Lu2Zr2O7 pyrochlore was studied in PBEsol, where its lowest optical phonon at the zone centre (negative if imaginary) equals 27.71 cm⁻¹. Within PBE+D3(BJ), AlCl3 (C2/m) is found to have a lowest optical phonon at the zone centre (negative if imaginary) of 113.2 cm⁻¹, a mean electronic relative permittivity of 3.103 and a long-wavelength refractive index (mean over directions) of 1.761. Experimentally, it has a refractive index of 1.56 (at 589 nm). Within PBEsol, β-NaFeO2-type MgSiN2 (+1% axial strain in the [100] direction) is found to have a longest distance from N to its first shell of neighbours of 1.768 Å and a mean transverse strain of -0.264 %. cubic MnNi3 (Pm-3m) (+1.6% equibiaxial strain in (110)) was studied in MACE-MPA-0 (machine-learned potential), where its energy relative to the unstrained cell equals 6.794 meV/atom and its mean in-plane stress, positive in tension equals 5.811 GPa. cubic SrTiO3 (Pm-3m) (+1% uniaxial strain along [001]) was studied in r2SCAN0, where its calculated smallest direct gap equals 4.603 eV. In experiments on unstrained SrTiO3 (perovskite, Pm-3m), the smallest direct gap is 3.75 eV (ellipsometry). cubic Nb3VN4 (Pm-3m) was studied in PBE (remark: doubtful), where its spin polarisation near the Fermi level equals 7.66 %. Within SevenNet-l3i5 (machine-learned potential), Nb3ZrO8 (Cmmm) is found to have a lowest optical phonon at the zone centre (negative if imaginary) of -240.7 cm⁻¹. orthorhombic WMo (Cmme) was studied in PBE, where its formation energy equals 0.0 eV/atom. Within PBEsol, Sr2CdTeO6 (C2/m) is found to have a mean distance from the Cd site to its 6 nearest neighbours of 2.263 Å. monoclinic As4SeS (Pc) was studied in LDA (remark: doubtful: it includes the strain energy of another functional's geometry), where its formation energy equals 0.1 eV/atom. Within rev-vdW-DF2, tetragonal Co3SSe2 (P4/nmm) (using the Fe3SSe2 cell parameters) is found to have a magnetic moment of 0.1 μB/atom. hexagonal ZnIn2S4 (P6_3mc) (-3% axial strain in the [1-100] direction) was studied in PET-OMat-S+D3(BJ) (machine-learned potential), where its volume equals 22 Å³/atom. In experiments on unstrained ZnIn2S4 (P63mc), the volume is 22.63 Å³/atom (diffraction). K2NiF4-type Sr2SnO4 (I4/mmm) (+1% equibiaxial strain in (100)) was studied in B3LYP, where its calculated band gap equals 4.8 eV. Measurements on unstrained Sr2SnO4 (Cmce) find an optical gap of 4.6 eV (roughly, at an unstated temperature, by optical absorption). Within PW91, Heusler MnCo2Ge is found to have a magnetic moment of 1.3 μB/atom. When it is measured, the saturation moment per atom is 1.28 μB. HgZnSe2 (P3m1) (-1% uniaxial strain along [0001]) was studied in SevenNet-l3i5 (machine-learned potential), where its volume equals 27 Å³/atom. Within revPBE, cubic Co (Fm-3m) is found to have a density of states within about 0.2 eV of the Fermi level of 1.163 states/eV per atom, a mean Fermi velocity of 3.760 10⁵ m/s, a spin polarisation near the Fermi level of -73.45 % and a largest spin moment on one atom of 1.747 μB. In experiments on Co (cubic close-packed (fcc), nanocrystalline, Fm-3m), the ordered moment is 1.8 μB (film, 21.6 nm, for Co, 300 K, SQUID magnetometry).